{"formula": "CuGaSSe", "sg": "P3m1, trigonal", "xc": "PET-MAD-S 1.6 (machine-learned potential)", "Hill-averaged shear modulus G_H [GPa]": 25.93, "E_Hill [GPa]": 69.16, "elastic tensor component C11 [GPa]": 100.1, "elastic tensor component C12 [GPa]": 57.02, "elastic tensor component C13 [GPa]": 43.56, "elastic tensor component C33 [GPa]": 137.6}
{"formula": "La-Th-Zn compound LaTh3Zn2", "sg": "Fmm2, orthorhombic", "xc": "PET-MAD-S 1.6 (machine-learned potential)", "Hill-averaged shear modulus G_H [GPa]": 18.97, "E_Hill [GPa]": 51.08, "max. Γ phonon freq. (computed cell) [cm^-1]": 142.3, "Voigt-Reuss-Hill Poisson ratio ν_VRH": 0.347, "polycrystalline longitudinal sound velocity [km s⁻¹]": 2.869, "polycrystalline shear wave velocity [km s⁻¹]": 1.390}
{"formula": "Ga3AlAs2PSb", "sg": "Pm", "xc": "PET-OMat-S (machine-learned potential)", "Hill-averaged shear modulus G_H [GPa]": 37.76, "E_Hill [GPa]": 93.55, "max. Γ phonon freq. (computed cell) [cm^-1]": 384.6, "mixing energy relative to Ga3AlAs3Sb and Ga3AlP3Sb in the Pmm2 structure [meV/atom]": 5.838}
{"formula": "ordered Sc0.6In0.4N", "sg": "C2/m, monoclinic", "xc": "PET-OMAD-S (machine-learned potential)", "Hill-averaged shear modulus G_H [GPa]": 115.5, "E_Hill [GPa]": 287.1}
{"formula": "Mn-Co-Ni compound MnCoNi6", "sg": "P4/mmm, tetragonal", "xc": "MEAM (force field)", "Hill-averaged shear modulus G_H [GPa]": 81.88, "E_Hill [GPa]": 214.2, "elastic tensor component C11 [GPa]": 255.8, "elastic tensor component C12 [GPa]": 150.1, "elastic tensor component C13 [GPa]": 151.2, "elastic tensor component C33 [GPa]": 255.2}
{"formula": "luzonite-type In0.25Ga0.75P", "xc": "PET-OMat-S (machine-learned potential)", "Hill-averaged shear modulus G_H [GPa]": 41.59, "E_Hill [GPa]": 103.9, "mixing energy relative to InP and GaP in the F-43m structure [meV/atom]": 20.10, "Voigt-Reuss-Hill Poisson ratio ν_VRH": 0.249, "empirically predicted hardness H_V [GPa]": 6.279, "polycrystalline longitudinal sound velocity [km s⁻¹]": 5.450}
{"formula": "ordered ZnSe0.2Te0.8", "sg": "Imm2, orthorhombic", "xc": "Stillinger-Weber (force field)", "Hill-averaged shear modulus G_H [GPa]": 24.60, "E_Hill [GPa]": 65.09, "Voigt-Reuss-Hill Poisson ratio ν_VRH": 0.323, "polycrystalline longitudinal sound velocity [km s⁻¹]": 4.102, "polycrystalline shear wave velocity [km s⁻¹]": 2.097, "Debye temperature derived from elastic moduli [K]": 232.6}
{"formula": "Cu-Sn compound CuSn4", "sg": "Ccce, orthorhombic", "xc": "PET-MAD-S 1.6 (machine-learned potential)", "remark": "doubtful", "Hill-averaged shear modulus G_H [GPa]": 17.75, "E_Hill [GPa]": 48.30, "Voigt-Reuss-Hill Poisson ratio ν_VRH": 0.360, "polycrystalline longitudinal sound velocity [km s⁻¹]": 3.366, "polycrystalline shear wave velocity [km s⁻¹]": 1.573, "Debye temperature derived from elastic moduli [K]": 180.5}
{"formula": "face-centered cubic metallic silver", "xc": "EAM (force field)", "Hill-averaged shear modulus G_H [GPa]": 29.86, "E_Hill [GPa]": 81.77, "elastic tensor component C11 [GPa]": 124.8, "elastic tensor component C12 [GPa]": 93.82, "elastic tensor component C44 [GPa]": 46.27, "Voigt-Reuss-Hill Poisson ratio ν_VRH": 0.369, "experimental value": "shear modulus = 29 GPa (polycrystal, cast block, average over directions, torsion), Young's modulus = 76 GPa (fcc, annealed), C11 = 122 GPa (fcc), C12 = 92 GPa (cubic, single crystal, 298 K, adiabatic), C44 = 46.1 GPa, Poisson's ratio = 0.38 (fcc)"}
{"formula": "Mn-Fe-Rh compound MnFeRh2", "sg": "Fm-3m, cubic", "xc": "PET-OMat-S (machine-learned potential)", "Hill-averaged shear modulus G_H [GPa]": 82.86, "E_Hill [GPa]": 218.2, "max. Γ phonon freq. (computed cell) [cm^-1]": 220.7, "mixing energy relative to FeRh and MnRh in the Pm-3m structure [meV/atom]": 16.50, "Voigt-Reuss-Hill Poisson ratio ν_VRH": 0.317, "polycrystalline longitudinal sound velocity [km s⁻¹]": 5.725}
{"formula": "γ-silver monoiodide", "xc": "PBE", "Hill-averaged shear modulus G_H [GPa]": 6.38, "E_Hill [GPa]": 17.72, "elastic tensor component C11 [GPa]": 31.10, "elastic tensor component C12 [GPa]": 24.07, "elastic tensor component C44 [GPa]": 9.52, "experimental value": "AgI (β, P63mc): shear modulus = 4.4 GPa, Young's modulus = 12 GPa"}
{"formula": "Sn2Si4C3Ge3", "sg": "P3m1", "xc": "PET-OMAD-S (machine-learned potential)", "Hill-averaged shear modulus G_H [GPa]": 53.26, "E_Hill [GPa]": 136.0, "elastic tensor component C11 [GPa]": 173.5, "elastic tensor component C12 [GPa]": 61.76, "elastic tensor component C13 [GPa]": 56.81, "elastic tensor component C33 [GPa]": 219.0}
{"formula": "Sc-In-Ga compound Sc3In2Ga3", "sg": "P-6m2, hexagonal", "xc": "MACE-MPA-0 (machine-learned potential)", "Hill-averaged shear modulus G_H [GPa]": 26.74, "E_Hill [GPa]": 69.56, "elastic tensor component C11 [GPa]": 76.09, "elastic tensor component C12 [GPa]": 41.11, "elastic tensor component C13 [GPa]": 44.95, "elastic tensor component C33 [GPa]": 123.3}
{"formula": "ordered Mg0.75Zn0.25O", "sg": "P-43m, cubic", "xc": "PBE", "Hill-averaged shear modulus G_H [GPa]": 45.59, "E_Hill [GPa]": 121.1, "mixing energy relative to ZnO and MgO in the F-43m structure [meV/atom]": -9.989}
{"formula": "NaGaSSe", "sg": "P3m1, trigonal", "xc": "PBE", "Hill-averaged shear modulus G_H [GPa]": 22.89, "E_Hill [GPa]": 59.42, "elastic tensor component C11 [GPa]": 97.75, "elastic tensor component C12 [GPa]": 43.18, "elastic tensor component C13 [GPa]": 19.07, "elastic tensor component C33 [GPa]": 87.51}
{"formula": "ordered Cd0.5Zn0.5O", "sg": "R3m, rhombohedral", "xc": "SevenNet-l3i5 (machine-learned potential)", "Hill-averaged shear modulus G_H [GPa]": 24.78, "E_Hill [GPa]": 69.19, "elastic tensor component C11 [GPa]": 146.5, "elastic tensor component C12 [GPa]": 84.08, "elastic tensor component C13 [GPa]": 87.10, "elastic tensor component C33 [GPa]": 200.1}
{"formula": "ordered SnPbPBr0.5Cl0.5", "sg": "P2/m, monoclinic", "xc": "PET-OMAD-S (machine-learned potential)", "Hill-averaged shear modulus G_H [GPa]": 17.16, "E_Hill [GPa]": 45.44, "max. Γ phonon freq. (computed cell) [cm^-1]": 231.7, "mixing energy relative to SnPbPBr and SnPbPCl in the P2/m structure [meV/atom]": -0.665, "Voigt-Reuss-Hill Poisson ratio ν_VRH": 0.324, "polycrystalline longitudinal sound velocity [km s⁻¹]": 3.202}
{"formula": "InGa2Al3As2P4", "sg": "P1, triclinic", "xc": "MACE-MPA-0+D3(BJ) (machine-learned potential)", "Hill-averaged shear modulus G_H [GPa]": 39.97, "E_Hill [GPa]": 104.2, "max. Γ phonon freq. (computed cell) [cm^-1]": 418.2, "mixing energy relative to InGa2Al3P6 and InGa2Al3As6 in the Cm structure [meV/atom]": -1.959, "Voigt-Reuss-Hill Poisson ratio ν_VRH": 0.303, "empirically predicted hardness H_V [GPa]": 6.035}
{"formula": "ordered In0.25Ga0.75Sb", "sg": "P-43m, cubic", "xc": "PBE", "Hill-averaged shear modulus G_H [GPa]": 24.15, "E_Hill [GPa]": 60.85, "max. Γ phonon freq. (computed cell) [cm^-1]": 196.4, "mixing energy relative to InSb and GaSb in the F-43m structure [meV/atom]": 13.02, "Voigt-Reuss-Hill Poisson ratio ν_VRH": 0.260, "empirically predicted hardness H_V [GPa]": 3.646}
{"formula": "Rb2SnI6", "sg": "Fm-3m", "xc": "LDA", "remark": "doubtful", "Hill-averaged shear modulus G_H [GPa]": 5.86, "E_Hill [GPa]": 16.27, "elastic tensor component C11 [GPa]": 26.12, "elastic tensor component C12 [GPa]": 23.17, "elastic tensor component C44 [GPa]": 13.28, "Voigt-Reuss-Hill Poisson ratio ν_VRH": 0.388}
{"formula": "Ba2Pt3O8", "sg": "R-3m", "xc": "LDA", "Hill-averaged shear modulus G_H [GPa]": 30.98, "E_Hill [GPa]": 85.97, "elastic tensor component C11 [GPa]": 212.2, "elastic tensor component C12 [GPa]": 115.5, "elastic tensor component C13 [GPa]": 95.65, "elastic tensor component C33 [GPa]": 143.9}
{"formula": "TiSiC2", "sg": "P63mc, hexagonal", "xc": "PBE", "Hill-averaged shear modulus G_H [GPa]": 75.54, "E_Hill [GPa]": 198.8, "elastic tensor component C11 [GPa]": 332.8, "elastic tensor component C12 [GPa]": 110.3, "elastic tensor component C13 [GPa]": 94.49}
{"formula": "ordered Sr0.25Ca0.75", "sg": "Pm-3m, cubic", "xc": "PBE", "remark": "doubtful: differences from other cells or methods may come from unequal k-meshes, smearings or other settings", "Hill-averaged shear modulus G_H [GPa]": 6.69, "E_Hill [GPa]": 17.56, "Voigt-Reuss-Hill Poisson ratio ν_VRH": 0.313, "polycrystalline longitudinal sound velocity [km s⁻¹]": 3.586, "polycrystalline shear wave velocity [km s⁻¹]": 1.871, "Debye temperature derived from elastic moduli [K]": 175.0}
{"formula": "ordered Mg0.5Zn0.5Sc2S4", "sg": "F-43m, cubic", "xc": "MACE-MPA-0 (machine-learned potential)", "Hill-averaged shear modulus G_H [GPa]": 26.98, "E_Hill [GPa]": 71.84, "max. Γ phonon freq. (computed cell) [cm^-1]": 355.7, "mixing energy relative to MgSc2S4 and ZnSc2S4 in the Fd-3m structure [meV/atom]": 0.648, "Voigt-Reuss-Hill Poisson ratio ν_VRH": 0.332, "polycrystalline longitudinal sound velocity [km s⁻¹]": 6.071}